First-principles data

compound, symmetry, system, method, result, measured
CaMg2N2, "P-3m1, no. 164", -, TASK, theoretical Eg^dir − Eg (TASK) 0.16 eV, -
Ba2Sr2Ga3Al3O12Te, "P23, no. 195", -, r²SCAN, volume per atom 19.4 Å³ per atom, -
Ag3Cu5O4, C2/m, "temperature: 600, bands: hse06, carriers: electrons, doping: 19", "AMSET without the carriers' screening of phonons (r2SCAN's bands fitted to HSE06's, with spin-orbit coupling)", "AMSET-calculated electron mobility μe at 600 K 10 cm²/(V s); μe (AMSET, 600 K, second-best axis) 9 cm²/(V s); POP share of the total electron scattering rate at 600 K (pure crystal) 85 %; inverse electron lifetime due to polar phonons in the impurity-free crystal at 600 K 137.3 per ps; μe (n = 10¹⁹ cm⁻³, 600 K, AMSET) 9 cm²/(V s); n-type electrical conductivity from AMSET at a carrier density of 10¹⁹ cm⁻³ and T = 600 K 14 S/cm", -
Cs2WSe2S2, "Pnma, no. 62", temperature: 300, r²SCAN, κL along c at 300 K (r2SCAN-BTE) 0.22 W/(m·K), -
CaCdS2, "P3m1, no. 156", (01-11)-oriented surface, r²SCAN, surface energy per unit area 0.48 J/m2, -
Sc2SiBSe, "R3m, no. 160", -, GGA-PBEsol, ΔEf -1.11 eV/atom, -
SrV2O6, "Pnma, no. 62", -, r²SCAN, volume per atom 12.5 Å³ per atom, volume 12.49 Å³/atom (diffraction)
Mg2NbB6, "P6/mmm, no. 191", spin-orbit: if heavy, linear response in r2SCAN, λ 0.40, -
ordered ZnSiAs1.5P0.5, "C2, no. 5", -, r²SCAN, ρ_calc 4.42 g/cm3; energy above the convex hull of competing phases 3 meV/atom; E_coh 3.33 eV/atom, -
PbS2, P-3m1, -, vdW-DF-cx, volume per atom 22.3 Å³ per atom, -
rutile GeO2, P42/mnm, temperature: 300, HSE, HSE06 κph(300 K) along the crystallographic c axis from the Peierls–Boltzmann equation 62.70 W/(m·K), "GeO2 (P42/mnm): thermal conductivity 52.9 W/(m K) (film, 1100 nm, along c, 300 K, time-domain thermoreflectance)"
Sc2RuSn, "F-43m, no. 216", -, r²SCAN, magnetic moment 0.00 μ_B/atom, -
K2Na6PdGa, "P4/nmm, no. 129", -, r²SCAN, average interband ε2 from 800 to 2500 nm 11.5; average C_abs/V of a small sphere in water (λ = 700–1350 nm) 6.0 μm² per μm³; average C_abs/V of a small sphere in water (λ = 400–700 nm) 115.1 μm² per μm³, -
PdScTe, "F-43m, no. 216", "wavelength: 633, thickness: 10", r²SCAN, CIELAB b* -8; C* (CIE L*C*h) 9; fraction of incident solar radiation absorbed by a flat surface 55 %; luminous transmittance in daylight (10 nm film) 57 %; spectral width of the hyperbolic region 0.00 eV; reflectance difference between polarizations at 633 nm 0 points, -
La9BiP6S2, "R-3, no. 148", (2-1-16)-oriented surface, r²SCAN, surface energy per unit area 0.64 J/m2, -
RhBO3, R-3c, -, "r2SCAN, at 300 K with vibrations", r2SCAN volume at 300 K including vibrational effects 9.10 Å³ per atom, -
BiAsTe3, R3m, -, r2SCAN+rVV10, volume per atom 31.6 Å³ per atom, -
Cu3CdSi4O12, Im-3, -, r2SCAN+U, bulk elastic modulus 282 GPa, -
MoN, "P-6m2, no. 187", -, r²SCAN, ΔEf -0.50 eV/atom, MoN (phase not stated): formation enthalpy -17 kcal/mol
HgGa4P4Se, "R3m, no. 160", -, r2SCAN's bands fitted to HSE06's (with spin-orbit coupling), Eg used (HSE06+SOC) 1.52 eV, -
Pt4Zn3Ga, "Pmmm, no. 47", (301)-oriented surface, r2SCAN+rVV10, vacuum work function 4.83 eV, -
Ta2WC3, "P63/mmc, no. 194", -, r²SCAN, shear elastic modulus 215 GPa; Young modulus 536 GPa, -
CdGe8S, "R3m, no. 160", -, r²SCAN, volume per atom 23.4 Å³ per atom, -
AuGeSiP3, "Cc, no. 9", -, r2SCAN+rVV10, magnetic moment 0.00 μ_B/atom, -
CaAu2Si2, "I4/mmm, no. 139", -, r²SCAN, electrical resistivity at 300 K 13.4 μΩ-cm, -
InTe3, "Im-3m, no. 229", -, r2SCAN+rVV10, a-axis plasma frequency 7.65 eV; plasma frequency along the b axis 7.65 eV; c-axis plasma frequency 7.65 eV; maximum plasma frequency over all directions 7.65 eV, -
TiTe5, "Cmcm, no. 63", -, rev-vdW-DF2, ρ_calc 6.03 g/cm3; energy above the convex hull of competing phases 9 meV/atom; DOS at EF 0.21 per eV per atom, -
LiMnIr6, Pmmm, -, r²SCAN, maximum on-site magnetic moment 3.49 μB; Js 0.00 T; absolute value of the spin polarization at EF 0.00 %; ferromagnetic stabilization energy relative to the lowest competing magnetic order -110 meV per magnetic atom, -
Ti2Ag3CO2, "R-3m, no. 166", -, GGA-PBEsol, magnetic moment 0.00 μ_B/atom, -
Sr2NbO4, I4/mmm, (211) surface, r2SCAN+rVV10, surface energy per unit area 1.16 J/m2, -
Ge3SiS8, P-4m2, (001) surface, r2SCAN+rVV10, surface energy per unit area 0.15 J/m2, -
chalcopyrite ZnGeSb2, -, (110)-oriented surface, r²SCAN, surface energy per unit area 0.58 J/m2, -